Calculations on Bi3Sb (Pm) (+1.5% uniaxial strain along [001]) with LDA yield a volume of 33.5 Å³ per atom.
Calculations on orthorhombic CoCuC2 (Amm2) with PBE yield a longest C bond length in the first coordination shell of 1.459 angstrom.
Calculations on cubic Cs2NaCrF6 (Fm-3m) with LAK yield a highest spin moment of any atom of 2.843 Bohr magnetons.
With PBEsol, we obtain for a sheet of Ge2PBr (biaxially strained in plane by -2.4%) an ionization energy of 5.38 eV.
Calculations on cubic NiFe (Pm-3m) with revPBE yield an E_form of 0.04 eV/atom.
Calculations on monoclinic Sc4GaB2N7 (Cm) with PET-OMat-S (machine-learned potential) (remark: without LO-TO splitting) yield an ω_max(Γ) of 1335 cm-1.
With r²SCAN, we obtain for α-quartz silica (ε_biax = +1% in the (0001) plane) a lattice parameter a of 4.974 angstrom, a c-axis lattice parameter of 5.410 angstrom, a ρ of 2.582 g/cm3, an average distance from each atom to its closest neighbor of 1.613 angstrom, a shortest bond length from O to its first coordination sphere of 1.613 angstrom and a longest O bond length in the first coordination shell of 1.617 angstrom. In experiments on unstrained SiO2 (α-quartz, P3121), a = 4.91, c = 5.371 Å (polycrystal, natural mineral in ore, XRD Rietveld refinement). In experiments on unstrained SiO2 (β-quartz (low-temperature, trigonal), P3121), the density is 2.65 g/cm³ (298 K).
With PET-OMAD-S (machine-learned potential), we obtain for rhombohedral ordered Sn0.5Si0.5C (R3m) a C44 of 91.12 GPa.
With HSE06@PBE, we obtain for chalcopyrite silver gallium selenide a computed band gap Eg of 1.27 eV. Measurements on AgGaSe2 (I-42d) find a band gap of 1.7 eV (optical absorption edge).
With PBEsol, we obtain for CrNbCN (R3m) a volume of 9.7 Å³ per atom.
With PBE, we obtain for monoclinic YLuTa2O8 (P2) a me* of 1.78 mₑ.
Calculations on orthorhombic BaSnZr2O6 (Pmm2) with PBE0@PBE yield a computed lowest direct band-gap energy E_dir of 4.889 eV.